{"formula": "B1 potassium bromide", "xc": "vdW-DF-cx", "formation energy [eV/atom]": -1.80, "measured": "formation enthalpy = -394 kJ/mol (298 K)"}
{"formula": "Al(SCN)S", "sg": "Pmn2₁, No. 31", "xc": "r2SCAN+rVV10", "formation energy [eV/atom]": -0.49}
{"formula": "TiNbCCl₂", "sg": "P3m1, No. 156", "xc": "r2SCAN", "formation energy [eV/atom]": -1.42}
{"formula": "GaAlN2", "sg": "P3m1", "xc": "r2SCAN+D4", "formation energy [eV/atom]": -1.20}
{"formula": "K2GeTeO6", "sg": "P-31c", "xc": "HSE06+D3", "formation energy [eV/atom]": -1.63}
{"formula": "LiMg₂Hg₂Al", "sg": "Pmma, No. 51", "xc": "r2SCAN", "formation energy [eV/atom]": -0.19}
{"formula": "AuC₄N₃", "sg": "P2₁/m, No. 11", "xc": "r2SCAN+D4", "formation energy [eV/atom]": 0.58}
{"formula": "RbBF₄ (rubidium tetrafluoroborate)", "sg": "I4₁/amd, No. 141", "xc": "r2SCAN+rVV10", "formation energy [eV/atom]": -3.24, "measured": "RbBF4 (Pnma): formation enthalpy = -1880 kJ/mol (298.15 K, National Bureau of Standards critical evaluation of thermochemical measurements)"}
{"formula": "HfSnO3", "sg": "R3m", "xc": "r2SCAN", "formation energy [eV/atom]": -2.72}
{"formula": "MoP₂ (molybdenum diphosphide)", "sg": "C2/m, No. 12", "xc": "r2SCAN", "formation energy [eV/atom]": -0.52}
{"formula": "Ga₃Si₅P₂", "sg": "Pmma, No. 51", "case": "treated as non-magnetic", "xc": "r2SCAN", "formation energy [eV/atom]": -0.17}
{"formula": "ScTaC2", "sg": "P4/mmm", "xc": "r2SCAN", "formation energy [eV/atom]": -0.77}